Computed values

| formula | space group | case | measured | method | remark | result |
|---|---|---|---|---|---|---|
| LaCuTiO₄ | P4/nmm, #129 | external pressure of 9 GPa | - | r2SCAN meta-GGA | - | cell volume per atom 12 Å3/atom |
| SiGeS4 | I-4 | -3% biaxial strain in the (100) plane | - | HSE06 hybrid DFT | - | m_e* 0.91 mₑ |
| LiCa₂AgCl₆ | R3, #146 | external pressure of 1.5 GPa | - | vdW-DF | - | m_e* 0.57 mₑ |
| Ta3PdNi2 | P4/mmm | - | - | HSE06 hybrid DFT | doubtful | N(E) within ~0.2 eV of E_F 0.691 states/eV per atom |
| Ti₂FeNi₉ | P4/mmm, #123 | - | - | optB88-vdW | - | net magnetization 0.4 Bohr magnetons per atom |
| ScSbSe3 | P21/m | +1.6% biaxial strain in the (001) plane, other dimensions held | - | LAK | - | orientationally averaged effective hole mass (harmonic average) 0.643 mₑ |
| Zr₇Te | Fm-3m, #225 | - | - | DFT (PBEsol) | - | compression modulus 102 GPa |
| Ta₃NbSn₂S₁₂ | P1, #1 | - | - | r2SCAN meta-GGA | doubtful | m_e* 1.08 mₑ |
| NaAlSe₂ | I-42d, #122 | uniaxial strain ∥ [110]: -0.8% | - | DFT (PBEsol) | - | m_e* 0.22 mₑ |
| CaYSeS | R3m, #160 | - | - | HSE06 hybrid DFT | doubtful: it includes the strain energy of another functional's geometry | heat of formation -2.1 eV atom⁻¹ |
| NpPd₅Al₂ | I4/mmm, #139 | - | - | HSE06 hybrid DFT | not the ground state | net magnetization 0.4 Bohr magnetons per atom |
| Ca₃BeN₂O | P4/mmm, #123 | - | - | TM | - | cell volume per atom 14 Å3/atom |
| Ga₃B₂SbN₃As₃ | P31m, #157 | external pressure of 3 GPa | - | r2SCAN meta-GGA | - | calculated band-gap energy 0.0 eV |
| Pr₂Fe₂O₃Se₂ | I4/mmm, #139 | -3% (001) biaxial strain | - | DFT (PBEsol) | - | (001) out-of-plane strain 3.010 % |
| C₈H₆Se₂ | P2₁/c, #14 | - | - | HSE06+D3 | - | calculated band-gap energy 3.3 eV |
| lead zirconate titanate 50/50 | P4/mmm, #123 | - | - | TM | - | cell volume per atom 13 Å3/atom |
| BiNS2F6 | Cmmm | - | - | r2SCAN+D3(BJ) | doubtful | m_e* 1.96 mₑ |
| In3Ga5Se5S3 | P3m1 | +1.5% biaxial strain in the (0001) plane, other dimensions held | - | r2SCAN+D3(BJ) | - | mean NN distance 2.491 Å; shortest center-to-vertex distance in the In coordination polyhedron 2.516 Å; d_max from In to its first coordination shell 2.793 Å |
| 1T-palladium diselenide | P-3m1, #164 | uniaxial strain ∥ [1-100]: -1% | unstrained PdSe2 (Pbca): volume = 21.20 Å³/atom (diffraction) | DFT (PBEsol) | - | cell volume per atom 19 Å3/atom |
| Ba₃Sc₂HfO₉ | P-3m1, #164 | - | - | SevenNet-0 (machine-learned potential) | - | single-crystal elastic constant C44 68.54 GPa; polycrystalline Poisson's ratio ν (Hill average) 0.285; v_L (polycrystal) 5.791 km/s; polycrystalline transverse sound velocity 3.178 km/s; Debye temperature Θ_D from the average sound velocity 428.1 K |
| MgBe₂Zn₂S₅ | R3m, #160 | ε_biax = -3% in the (10-10) plane, all other strains zero | - | HSE06 hybrid DFT | - | mean NN distance 2.172 Å; shortest center-to-vertex distance in the Be coordination polyhedron 2.040 Å; d_max from Be to its first coordination shell 2.209 Å |
| W₅Ge₃ | I4/mcm, #140 | -1% (001) biaxial strain | W5Ge3 (D8l Cr5B3-type, I4/mcm): a = 6.25, c = 11.72 Å (high-pressure synthesised phase) | r2SCAN meta-GGA | - | unit cell dimension a 9.729 Å; unit cell dimension c 5.068 Å; ρ_calc 15.75 g/cm3; mean NN distance 2.553 Å; shortest center-to-vertex distance in the Ge coordination polyhedron 2.534 Å; d_max from Ge to its first coordination shell 2.872 Å |
| BaMn₂Pb₂ | I4/mmm, #139 | - | - | DFT (PBEsol) | - | cell volume per atom 26 Å3/atom |
| magnesium dicarbide | P4₂/mnm, #136 | +3% (100) biaxial strain | - | HLE17 | - | calculated minimum vertical band gap 3.659 eV |